r2SCAN predicts that SrGa2S4 in Cccm has a mean atomic volume of 23.9 Å³/atom.
r2SCAN+rVV10 predicts that SnCd2SiAs4 in #82 has a mean atomic volume of 25.7 Å³/atom.
When CdHgO2 (C2/m) is measured, the volume is 15.04 Å³/atom (diffraction). r2SCAN+rVV10 predicts that CdHgO2 in #12 has a mean atomic volume of 15.1 Å³/atom.
r2SCAN+U gives Bi2Ga2Al2O9 in Pbam a mean atomic volume of 12.6 Å³/atom.
r2SCAN predicts that CoZn4 in P213 has a mean atomic volume of 13.1 Å³/atom.
r2SCAN predicts that Fe7Co in Im-3m has a mean atomic volume of 11.6 Å³/atom.
As measured, Al4Bi2O9 (Pbam) has a volume of 11.91 Å³/atom (300 K, diffraction). HSE06 predicts that mullite-type Al4Bi2O9 has a mean atomic volume of 11.9 Å³/atom.
r2SCAN+rVV10 predicts that Sn3SrSe4 in #166 has a mean atomic volume of 28.0 Å³/atom.
r2SCAN predicts that Sr4Pt3Ag in Pmm2 has a mean atomic volume of 27.4 Å³/atom.
r2SCAN+rVV10 predicts that Bi4AlIn3 in #215 has a mean atomic volume of 36.2 Å³/atom.
In experiments on YF3 (Pnma), the volume is 11.95 Å³/atom (diffraction). HSE06 predicts that orthorhombic yttrium fluoride has a mean atomic volume of 12.4 Å³/atom.
PBE0 gives Sc2Ba2O5 in #55 a mean atomic volume of 15.6 Å³/atom.
r2SCAN+rVV10 predicts that In2ScTe4 in #166 has a mean atomic volume of 33.9 Å³/atom.
r2SCAN gives Nb5SrSe8 in #12 a mean atomic volume of 21.0 Å³/atom.
r2SCAN+rVV10 gives NbInNd2O7 in #74 a mean atomic volume of 13.6 Å³/atom.
r2SCAN predicts that Sc4CO in #74 has a mean atomic volume of 16.3 Å³/atom.
r2SCAN predicts that FeZr3N in #63 has a mean atomic volume of 16.4 Å³/atom.
In experiments on Lu2CaO4 (Pnma), the volume is 13.29 Å³/atom (diffraction). r2SCAN gives Lu2CaO4 in #62 a mean atomic volume of 13.1 Å³/atom.
r2SCAN gives Sc6TeSe5 in C2/m a mean atomic volume of 21.2 Å³/atom.
r2SCAN+rVV10 gives Cd2TeS in I-42d a mean atomic volume of 29.4 Å³/atom.
r2SCAN gives BiPd2Ba in #59 a mean atomic volume of 27.1 Å³/atom.
r2SCAN predicts that lithium hexaboride in #221 has a mean atomic volume of 10.1 Å³/atom.
r2SCAN predicts that Au4Ba3Ge4 in #71 has a mean atomic volume of 25.6 Å³/atom.
r2SCAN predicts that tricopper silicide in #194 has a mean atomic volume of 11.6 Å³/atom.